{"formula": "lithium beryllium chloride (Li2BeCl4)", "sg": "Pnma", "xc": "DFT (r2SCAN)", "calculated band gap [eV]": 7.20}
{"formula": "BaBiO5N", "sg": "Cm", "xc": "hybrid DFT (HSE06)", "calculated band gap [eV]": 3.36}
{"formula": "cubic HfSrO3", "xc": "hybrid DFT (HSE06)", "calculated band gap [eV]": 5.36, "experiment": "band gap = 6.1 eV (cubic perovskite)"}
{"formula": "ScSbS3", "sg": "R3m", "xc": "hybrid DFT (HSE06)", "calculated band gap [eV]": 1.71}
{"formula": "hafnium sulfide (HfS3)", "sg": "P21/m", "xc": "hybrid DFT (HSE06)", "calculated band gap [eV]": 1.99, "experiment": "band gap = 2.45 eV (monoclinic P2_1/m, single crystal, UV-VIS absorption)"}
{"formula": "GaAgTeSe", "sg": "I212121", "xc": "DFT (r2SCAN)", "calculated band gap [eV]": 0.79}
{"formula": "MnTe7Se8O32", "sg": "P1", "xc": "hybrid DFT (HSE06)", "calculated band gap [eV]": 2.46}
{"formula": "Ag2In2Te3Se", "sg": "C2", "xc": "hybrid DFT (HSE06)", "calculated band gap [eV]": 0.95}
{"formula": "Bi4SeS5", "sg": "R-3m", "xc": "HSE06 with spin-orbit coupling", "calculated band gap [eV]": 0.60}
{"formula": "molybdenum indium aluminum antimonide (MoIn3Al8Sb12)", "sg": "P1", "xc": "hybrid DFT (HSE06)", "calculated band gap [eV]": 0.27}
{"formula": "Zn2TeS", "sg": "Pna21", "xc": "hybrid DFT (HSE06)", "calculated band gap [eV]": 2.79, "experiment": "ZnS0.5Te0.5 (alloy): band gap = 2.36 eV"}
{"formula": "CIPS (InCuP2S6)", "sg": "Cc", "xc": "hybrid DFT (HSE06)", "calculated band gap [eV]": 2.69}
{"formula": "calcium tin vanadium oxide (Ca7SnV8O16)", "sg": "C2", "xc": "hybrid DFT (HSE06)", "calculated band gap [eV]": 2.76}
{"formula": "wolframite InTaO4", "sg": "P2/c", "xc": "G0W0 with spin-orbit coupling", "calculated band gap [eV]": 5.70}
{"formula": "silver palladium fluoride (AgPd2F5)", "sg": "C2/m", "xc": "hybrid DFT (HSE06)", "calculated band gap [eV]": 2.36}
{"formula": "CuAu-ordered AlInAs2", "sg": "P-4m2", "xc": "hybrid DFT (HSE06)", "calculated band gap [eV]": 1.46}